DFT results

STeW (space group R3m, no. 160), +0.75% [0001]/[1$\bar{1}$00] shear strain | LDA (VWN) | computed energy gap 0.48 eV
rutile GeO$_2$ (space group P4$_2$/mnm, no. 136), +2.4% biaxial strain parallel to (001) | PBE0 | computed energy gap 3.65 eV [experiment: unstrained GeO2 (rutile, P42/mnm): band gap = 4.68 eV (10 K, optical absorption)]